When Fe3CoMnNi (P4mm) (+0.8% biaxial strain in the (001) plane) is calculated with PET-OMat-S (machine-learned potential), the mean atomic volume is 11.4 Å³ per atom. We ran SCAN+rVV10 on TaBAsO (P4/nmm) and found that its mean atomic volume is 12.7 Å³ per atom. We ran DFT-LDA on 2H-ZnSe (+3% [11-20] uniaxial strain) and found that its mean atomic volume is 22.1 Å³ per atom. Measurements on unstrained ZnSe (P63mc) find a volume of 22.39 Å³/atom (diffraction). When HgPbSe2 (P-3m1) is calculated with GGA-PBEsol, the mean atomic volume is 25.9 Å³ per atom. When PtSn2WS8 (P2/m) is calculated with r2SCAN+rVV10, the mean atomic volume is 21.0 Å³ per atom. We ran r²SCAN on Mg4Nb2O9 (P3) and found that its mean atomic volume is 10.9 Å³ per atom. When Mg4Nb2O9 (P-3c1) is measured, the volume is 10.79 Å³/atom (diffraction). When Al2Cu2PtIrNi2 (P-4m2) is calculated with PET-OMat-S (machine-learned potential), the mean atomic volume is 12.9 Å³ per atom. When BiSbTe (Pnma) is calculated with GGA-PBEsol, the mean atomic volume is 31.3 Å³ per atom. We ran MACE-MPA-0 (machine-learned potential) on Ru3ZrN4 (Cmmm) (at a pressure of 6 GPa) and found that its mean atomic volume is 10.3 Å³ per atom. We ran SevenNet-0 (machine-learned potential) on BiScCa2O6 (Fm-3m) and found that its mean atomic volume is 14.1 Å³ per atom. We ran CHGNet 0.3.0+D3(BJ) (machine-learned potential) on fcc Ar (Fm-3m) and found that its mean atomic volume is 40.5 Å³ per atom. We ran PET-OMAD-S (machine-learned potential) on InB3N4 (Amm2) and found that its mean atomic volume is 9.7 Å³ per atom. When ordered GaI0.5Br0.5 (C2/m) ((001) biaxial strain, ε = -1.6%) is calculated with PET-MAD-S 1.6+D3(BJ) (machine-learned potential), the mean atomic volume is 33.4 Å³ per atom. When RuYSr2O6 (C2/m) is calculated with SevenNet-0 (machine-learned potential), the mean atomic volume is 14.2 Å³ per atom. We ran r²SCAN on BaSrAu2S2Br2 (P4mm) and found that its mean atomic volume is 27.7 Å³ per atom. We ran HSEsol on W8Ta2Hf (C2/m) (+1.5% [001] uniaxial strain) and found that its mean atomic volume is 16.3 Å³ per atom. When W2MoVTe8 (P3m1) is calculated with r2SCAN+rVV10, the mean atomic volume is 25.9 Å³ per atom. We ran GGA-PBEsol on Ag2PbS2 (I4_1/amd) and found that its mean atomic volume is 22.6 Å³ per atom. We ran r2SCAN+D3(BJ) on Sr2Te3 (P-1) and found that its mean atomic volume is 37.2 Å³ per atom. When C24H12 (P2_1/c) is calculated with rVV10, the mean atomic volume is 9.5 Å³ per atom. When it is measured, the volume is 9.92 Å³/atom (diffraction). We ran GGA-PBEsol on SnSi2O6 (C222) (P2 atomic arrangement with 67% mixed pairs) and found that its mean atomic volume is 16.4 Å³ per atom. We ran r2SCAN+D3(BJ) on rhombohedral S (R-3) (-2.25% biaxial strain in the (11-20) plane) and found that its mean atomic volume is 22.3 Å³ per atom. Experiment gives unstrained S (R-3) a volume of 23.56 Å³/atom (183 K, diffraction). We ran HSE on CuNiY (Pmma) ((100) biaxial strain, ε = +2%) and found that its mean atomic volume is 18.2 Å³ per atom. We ran SevenNet-l3i5 (machine-learned potential) on Co7Mn (Fm-3m) ((110) biaxial strain, ε = +1%) and found that its mean atomic volume is 10.6 Å³ per atom.